DFT results

compound; symmetry; case; method; remark; result; lab value
Pd₂NiPtGe₄; Pm, No. 6; 1/1 SL; r2SCAN; -; calculated energy band gap 0.0 eV; -
HfZrCN; P3m1, No. 156; 1/1 SL; PET-MAD-S 1.6 (machine-learned potential); -; bulk modulus B0 222 GPa; -
La2ScAlO6; P4/mmm; 1 + 1 superlattice; PBE; -; hole effective mass (harmonic mean over directions) 0.767 m0; -
In₂PSb; P4̄m2, No. 115; -; PBE; -; E_form -0.1 eV/atom; -
TaNbC; P3m1, No. 156; -; PBE; -; electronic density of states near the Fermi level (within about 0.4 eV) 0.383 states/eV per atom; -
molybdenum disulphide; -; 2D sheet, bilayer, 180° twist, S on top of Mo; r2SCAN; -; calculated energy band gap 1.3 eV; -
NbWRe₂P₄; Pmm2, No. 25; 1/1 SL; revPBE; -; mean atomic volume 15 Å^3/atom; -
VCr; Pm3̄m, No. 221; 1/1 SL; PBEsol; -; "electronic density of states near the Fermi level (within about 0.4 eV) 0.878 states/eV per atom; direction-averaged Drude plasma frequency 7.506 eV; ⟨ρλ⟩ (orientational average) 5.617 10⁻¹⁶ Ω m²"; -
Ga₂PSb; Cm, No. 8; -; PBEsol; -; "density 5.045 g/cm³; nearest-neighbor distance averaged over all atoms 2.439 Å; cell parameter a 15.09 Å; lattice parameter b 4.072 Å; length of lattice vector c 7.049 Å; conventional-cell β 117.3 degrees"; -
Y2HfTiC8; Pmmm; 1 + 1 superlattice; PBEsol; -; E_form 0.1 eV/atom; -
Rb₂SnCdI₆; P4/m, No. 83; -; PBE0; -; calculated energy band gap 2.2 eV; -
NbMoSe₂S₂; P3m1, No. 156; 4/4 SL; LDA; -; electronic density of states near the Fermi level (within about 0.4 eV) 0.399 states/eV per atom; -
LaTeF; P6₃mc, No. 186; -; PET-MAD-S 1.6 (machine-learned potential); -; "second-order elastic constant C44 10.09 GPa; frequency of the highest optical mode at Γ in the computed cell 233.3 cm⁻¹; ν (Hill average) 0.325"; -
Cd₄TeSSe₂; P2/m, No. 10; 2/2 SL; PW91; doubtful: it includes the strain energy of another functional's geometry; E_form -0.4 eV/atom; -
Hf₂Mo₂CN₃; P3m1, No. 156; -; MACE-MPA-0 (machine-learned potential); -; "second-order elastic constant C44 87.88 GPa; frequency of the highest optical mode at Γ in the computed cell 514.7 cm⁻¹; ν (Hill average) 0.315; vL (polycrystal) 6.107 km s⁻¹; polycrystalline transverse sound velocity 3.176 km s⁻¹; Debye characteristic temperature from elastic data 471.1 K"; -
rock-salt zirconium mononitride; -; -; PBEsol; -; mean atomic volume 12 Å^3/atom; volume = 11.99 Å³/atom (diffraction)
CdHgSSe; R3m, No. 160; -; Stillinger-Weber (force field); -; mean atomic volume 26 Å^3/atom; -
Fe₄Co₂AgAu; Pmmm, No. 47; 1/1 SL; PBE; -; E_form 0.2 eV/atom; -
KNaAu₂; P4/mmm, No. 123; -; PBE; -; "second-order elastic constant C44 12.37 GPa; frequency of the highest optical mode at Γ in the computed cell 164.2 cm⁻¹"; -
molybdenum ditelluride; -; 2D sheet, 180°-twisted bilayer with Te in the hollow position; LDA; -; VBM depth below vacuum 5.1 eV; -
InTe; -; sheet; r2SCAN+D3(BJ); -; VBM depth below vacuum 5.7 eV; -
Nb₆InPt; P4̄m2, No. 115; 2/2 SL; rSCAN; -; calculated energy band gap 0.0 eV; -
2H-WSSe; P63mc; -; r2SCAN; -; calculated energy band gap 0.9 eV; WSSe (P3m1): optical gap = 1.84 eV (film, 1 layer, photoluminescence band centre)
ZrTaGe2Si2; C2; 1 + 1 superlattice; PBE; -; "density 7.993 g/cm³; nearest-neighbor distance averaged over all atoms 2.647 Å; cell parameter a 5.068 Å; lattice parameter b 8.695 Å; length of lattice vector c 5.130 Å; conventional-cell β 119.5 degrees"; -